Q: What does DFT-LDA give for a neutral Sb vacancy (site 4 of 7) in InGa5AlSb7 (Cm) (28-atom cell, from the pure elements) (remark: doubtful: it includes the strain energy of another functional's geometry)?
A: The ΔE_f is 2.61 eV.

Task: estimate the hybrid DFT (HSE06) result for the neutral O interstitial in Ti₃PtSe₆ (#148) (30-atom cell, from the pure elements) (remark: doubtful: it includes the strain energy of another functional's geometry).
Answer: ΔE_f -0.99 eV

Q: What does DFT (r2SCAN) give for Cd2ZnS2Te (Cm)?
A: The cell volume per atom is 26.1 Å^3/atom.

Q: What does N12 give for GeC (P42/mnm)?
A: The directionally averaged hole effective mass (harmonic mean) is 0.621 m_e, the Hill-averaged shear modulus G_H is 130.0 GPa, the Hill Young's modulus E_H is 313.6 GPa, the c11 is 328.9 GPa, the c12 is 105.3 GPa and the c13 is 75.74 GPa.

Q: What does evGW@r2SCAN give for Sn incorporated on the Si sublattice in chalcopyrite zinc silicon phosphide (10% Sn)?
A: The calculated maximum gap around the Fermi energy is 2.080 eV and the calculated HOMO-LUMO gap is 2.080 eV.
When undoped ZnSiP2 (chalcopyrite, I-42d) is measured, the band gap is 2.1 eV.

Task: estimate the DFT (PBEsol) result for a (100)-oriented surface of HfRu₂Si₂ (#139) (8.1 Å film).
Answer: calculated energy gap 0.00 eV

Task: estimate the DFT (r2SCAN) result for a (010)-oriented surface of Ti₃Se (#63) (14.1 Å film).
Answer: γ_surf 2.12 J/m2

Q: What does hybrid DFT (HSE06) give for a neutral Al vacancy (site 4 of 5) in InAl7N8 (Cm) (32-atom cell, from the pure elements) (remark: doubtful: it includes the strain energy of another functional's geometry)?
A: The ΔE_f is 9.51 eV.

Q: What does r2SCAN+rVV10 give for a (110)-oriented surface of NbPdSi (#62) (6.5 Å film) (remark: doubtful: it includes the strain energy of another functional's geometry)?
A: The γ_surf is 2.60 J/m2.

Q: What does DFT (PBEsol) give for the (010) surface of SrZrSe3 (Pnma) (7.9 Å film)?
A: The γ_surf is 0.60 J/m2.

Task: estimate the PET-OMAD-S (machine-learned potential) result for rock-salt TaC (Fm-3m).
Answer: cell volume per atom 10.9 Å^3/atom
Experiment gives it a volume of 11.04 Å³/atom (diffraction).

Q: What does DFT (PBEsol) give for a neutral vacant Pd site (site 5 of 5) in MgVPd₁₄ (#123) (32-atom cell)?
A: The DOS within ~0.4 eV of E_F is 1.155 states/eV per atom, the spin polarization near the Fermi level is 4.51 %, the total magnetization of the cell is 0.653 μ_B and the largest on-site spin moment is 0.406 μ_B.